cubic GaAs [Pa-3], in the InAs lattice
functional: DFT (PBE)
shear modulus (Hill average): 24.53 GPa
Young's modulus (Hill average): 51.36 GPa
elastic constant C11: 51.65 GPa
elastic constant C12: 2.52 GPa
elastic constant C44: 24.50 GPa
transverse speed of sound in a polycrystal: 2.340 km/s
experimental value: unstrained GaAs (F-43m): shear modulus = 48.7 GPa, Young's modulus = 119 GPa (single crystal), transverse speed of sound = 3.35 km/s (300 K)

monoclinic H2CdSiO4 [Pm]
functional: MACE-MPA-0 (machine-learned potential)
shear modulus (Hill average): 64.36 GPa
Young's modulus (Hill average): 164.8 GPa

rhombohedral LaCeH6 [R-3m]
functional: MACE-MPA-0 (machine-learned potential)
shear modulus (Hill average): 45.18 GPa
Young's modulus (Hill average): 113.5 GPa
elastic constant C11: 164.7 GPa
elastic constant C12: 41.58 GPa
elastic constant C13: 22.72 GPa
elastic constant C33: 192.8 GPa

fcc Cu
functional: SevenNet-0 (machine-learned potential)
shear modulus (Hill average): 37.85 GPa
Young's modulus (Hill average): 104.3 GPa
elastic constant C11: 175.8 GPa
elastic constant C12: 126.6 GPa
elastic constant C44: 50.50 GPa
Poisson's ratio (Hill average): 0.378
experimental value: shear modulus = 46.4 GPa (fcc), Young's modulus = 117 GPa (fcc), C11 = 168.3 GPa (single crystal, 298 K), C12 = 121.4 GPa (fcc), C44 = 75.3 GPa, Poisson's ratio = 0.35 (fcc)

monoclinic Sn2GeSi5 [Cm]
functional: MACE-MPA-0 (machine-learned potential)
shear modulus (Hill average): 30.64 GPa
Young's modulus (Hill average): 79.51 GPa
Poisson's ratio (Hill average): 0.297
Vickers hardness (empirical estimate): 4.627 GPa
longitudinal speed of sound in a polycrystal: 5.241 km/s
transverse speed of sound in a polycrystal: 2.815 km/s

cubic BaTiO3
functional: rigid-ion Morse (force field)
shear modulus (Hill average): 87.76 GPa
Young's modulus (Hill average): 223.2 GPa
elastic constant C11: 227.5 GPa
elastic constant C12: 130.5 GPa
elastic constant C44: 130.5 GPa
Poisson's ratio (Hill average): 0.272
experimental value: Young's modulus = 120 GPa (cubic, ceramic, above Tc), C11 = 214 GPa (cubic), C12 = 140 GPa (cubic), C44 = 119 GPa (cubic); BaTiO3 (P4mm): Poisson's ratio = 0.325 (298 K); BaTiO3 (tetragonal, P4mm): shear modulus = 67 GPa (polycrystal, 293 K, isotropic average from single-crystal data)

hexagonal ZrCo6Ge3Si3 [P-6m2]
functional: SevenNet-0 (machine-learned potential)
shear modulus (Hill average): 61.16 GPa
Young's modulus (Hill average): 166.8 GPa
elastic constant C11: 264.1 GPa
elastic constant C12: 156.8 GPa
elastic constant C13: 146.9 GPa
elastic constant C33: 442.5 GPa

bcc Fe
functional: LAK
remark: doubtful
shear modulus (Hill average): 66.66 GPa
Young's modulus (Hill average): 174.5 GPa
elastic constant C11: 197.1 GPa
elastic constant C12: 130.0 GPa
elastic constant C44: 105.2 GPa
Poisson's ratio (Hill average): 0.309
experimental value: shear modulus = 82 GPa (α, 293 K), Young's modulus = 200 GPa (bcc, average), C11 = 234 GPa (bcc, single crystal, 298 K), C12 = 136 GPa (bcc, single crystal, 300 K, adiabatic), C44 = 117 GPa (single crystal, 298 K), Poisson's ratio = 0.29 (Armco iron)